First-principles data

| Compound | Symmetry | Case | Functional | Result | measured |
|---|---|---|---|---|---|
| orthorhombic MnCrO4 | Cmmm, No. 65 | - | MACE-MPA-0 (machine-learned potential) | minimum optical phonon frequency ω_min at the Γ point (imaginary modes negative) 102.5 cm-1 | - |
| trigonal HgO | P3221, No. 154 | -0.75% biaxial strain in the (0001) plane | HSE06@PBE | computed energy band gap 2.14 eV | unstrained HgO (Pnma): band gap 2.19 eV (powder, photoconductivity) |
| monoclinic CrMo2Hf | P2/m, No. 10 | +3.38% shear strain between [010] and [100] | DFT (PBE) | DOS within ~0.2 eV of EF 0.846 states/eV per atom; average electron speed at the Fermi level 4.389 10⁵ m/s | - |
| Mn9CrV2O16 | C2/m | - | DFT (r2SCAN) | magnetization M 0.46 μ_B/atom | - |
| monoclinic AlIn5P4As2 | Cm, No. 8 | +3% biaxial strain in the (001) plane, other dimensions held | DFT (PBEsol) | ΔE vs. the undeformed cell 20.97 meV per atom; average in-plane stress (tensile positive) 4.137 GPa | - |
| tetragonal RuTiSr2O6 | I4/m, No. 87 | -0.8% biaxial strain in the (001) plane | DFT (PBEsol) | volume per atom 11.7 Å³/atom | - |
| monoclinic Al3Ag | C2/m, No. 12 | started as P-1 | DFT (PBE) | formation energy -0.01 eV atom⁻¹ | - |
| orthorhombic Na2KCl3 | Immm, No. 71 | - | DFT (PBE) | minimum optical phonon frequency ω_min at the Γ point (imaginary modes negative) 61.80 cm-1 | - |
| trigonal Sn3In3Au2Ni2 | P3m1, No. 156 | +1.6% biaxial strain in the (10-10) plane | DFT (PBEsol) | volume per atom 20.8 Å³/atom | - |
| cubic Cr4AlAgS8 | F-43m, No. 216 | - | DFT (PBE) | volume per atom 18.5 Å³/atom | - |
| cubic Co | Fm-3m, No. 225 | - | r²SCAN+rVV10 | volume per atom 10.7 Å³/atom | volume 11.13 Å³/atom (291 K, diffraction) |
| TiN | - | -1.5% biaxial strain in the (001) plane | GFN1-xTB (tight binding) | ΔE vs. the undeformed cell 4.479 meV per atom; average in-plane stress (tensile positive) -6.147 GPa | - |